Computed values

| crystal | symmetry | case | observed | functional | remark | mean atomic volume [Å³ per atom] |
|---|---|---|---|---|---|---|
| GeN8Si5 | R-3m, no. 166 | biaxial ε_∥ = +1.6%, (0001) plane | - | SevenNet-0+D3(BJ) (machine-learned potential) | - | 8.8 |
| tetragonal HfO2 | - | - | HfO2 (P21/c): volume = 11.53 Å³/atom (diffraction) | PET-MAD-S 1.6 (machine-learned potential) | - | 11.1 |
| MoN2W | Imm2, no. 44 | +0.5% axial strain in the [100] direction | - | SevenNet-l3i5 (machine-learned potential) | - | 10.3 |
| Fe2PdRu | P4/mmm, no. 123 | - | - | PET-OMat-S (machine-learned potential) | - | 13.7 |
| Ga4SSe3 | P-6m2, no. 187 | - | - | PBE+D3(BJ) | - | 23.6 |
| Cd2PbS2Se | P3m1, no. 156 | - | - | MACE-MPA-0 (machine-learned potential) | - | 30.1 |
| CoSiTi | P-62m, no. 189 | - | - | PET-OMat-S (machine-learned potential) | - | 13.0 |
| TiMoSSe3 | P3m1 | - | - | GFN1-xTB (tight binding) | doubtful: it relaxed to a cell whose proportions differ from the given one's by over 8% | 19.2 |